Computed values

DFT (PBEsol) predicts that L12 CuNi3(111) surface (8.1-Å-thick slab) has a N(E) within ~0.2 eV of E_F of 1.362 states/eV per atom, a spin polarisation in the vicinity of the Fermi level of -67.60 % and a maximum site-projected spin moment of 0.534 μ_B. DFT (r2SCAN) predicts that trigonal Sn3S2Se [#164] (remark: doubtful: the k-points may have missed a band edge, or a crossing of bands) has a calculated E_gap (HOMO-LUMO) of 0.142 eV. optB88-vdW predicts that Ga at the Ge position (site 1 of 12) in triclinic Ge6Si [#1] (on 1 of 24 sublattice sites) has a calculated E_gap (HOMO-LUMO) of 0.000 eV. DFT (PBEsol) gives a neutral P interstitial in GaAlP2 [P3m1] (36-atom cell, from the pure elements) a formation energy of 2.61 eV. In experiments on the (110) surface of TiO2 (P42/mnm), the ionisation energy is 8 eV ((110) face). DFT (PBEsol) predicts that the (110) surface of rutile TiO2 [P42/mnm] (6.5 Å film) has a VBM depth below vacuum of 7.53 eV. PET-OMat-S (machine-learned potential) predicts that monoclinic CoCu [#10] has a bulk modulus K of 169 GPa. RPBE predicts that a neutral S-on-Ge antisite (next to 2 S and 1 Te) in Ge2STe [Cm] (36-atom cell, from the pure elements) (remark: doubtful: it includes the strain energy of another functional's geometry) has a formation energy of 1.08 eV. DFT (r2SCAN) gives an ultrathin sheet of ordered Sn0.5Ge0.5O a VBM depth below vacuum of 5.72 eV. EAM (force field) gives orthorhombic Ta3WMo2(010) surface [#38] (6.4-Å-thick slab) a surface formation energy of 2.52 J/m2. DFT (PBE) gives monoclinic ordered AlSb0.4P0.4As0.2 [#5] a directionally averaged hole effective mass (harmonic mean) of 0.264 m0 and a mixing energy relative to Al5P4As and Al5Sb4As in the I-4 structure of 28.11 meV/atom. DFT (PBE) gives the (001) surface of WTiO4 [P21/c] (5.0 Å film) a surface formation energy of 0.84 J/m2. DFT (PBEsol) predicts that a neutral Si-on-Ti antisite in TiSi2O6 [C222] (36-atom cell, from the pure elements) has a formation energy of 0.81 eV. Stillinger-Weber (force field) gives monoclinic ordered Zn0.2Cd0.8S0.2Se0.4Te0.4 [#8] a transverse acoustic velocity v_T in polycrystalline form of 2.155 km/s and a θ_D from elastic constants of 234.9 K. MACE-MPA-0 (machine-learned potential) predicts that BiAs3Al4O12 [R3m] has a formation energy of -2.16 eV atom⁻¹. DFT (PBEsol) gives a neutral Co-site vacancy (site 3 of 4) in trigonal TiTa2NbCo8 [#156] (36-atom supercell, referenced to the pure elements) a formation energy of 2.23 eV. DFT (PBEsol) gives ThCr2Si2-type LaIr2Si2 a N(E) within ~0.2 eV of E_F of 0.375 states/eV per atom. MACE-MPA-0 (machine-learned potential) gives monoclinic In3Al2GaZn3O12 [#8] a bulk modulus K of 157 GPa. When Fe (bcc, Im-3m) is measured, the mean surface energy is 2.1 J/m². DFT (r2SCAN) gives cubic Fe(111) surface [#225] (3.9-Å-thick slab) (remark: doubtful) a surface formation energy of 2.76 J/m2. Experimentally, MgAg3 (Pm-3m) has a volume of 17.34 Å³/atom (diffraction). EAM (force field) gives L12 MgAg3 a mean atomic volume of 18.2 Å³ per atom. DFT (LDA) predicts that trigonal ordered Sn0.25Si0.75C(11-20) surface [#156] (6.4-Å-thick slab) (remark: doubtful: it includes the strain energy of another functional's geometry) has a surface formation energy of 2.44 J/m2. SevenNet-0 (machine-learned potential) predicts that orthorhombic PdNiGeSi [#26] (remark: without LO-TO splitting) has a highest phonon wavenumber at q = 0 (without LO–TO splitting) of 316 cm⁻¹. DFT (PBEsol) gives trigonal ordered Sn0.5Ge0.5(11-20) surface [#156] (hydrogen-terminated film, 8.6 Å thick) a slab thickness between the outermost non-H nuclei of 6.888 Å and a smallest separation between two non-hydrogen atoms of 2.464 Å. In experiments on InP (P63mc), the band gap is 1.42 eV (nanostructure, 300 K, photoluminescence). DFT (r2SCAN) predicts that wurtzite InP(10-10) surface (14.3-Å-thick slab) has a calculated bandgap of 1.43 eV. DFT (PBE) gives a neutral Ga-on-Y antisite in YCoGa5 [P4/mmm] (28-atom cell, from the pure elements) a formation energy of 3.35 eV.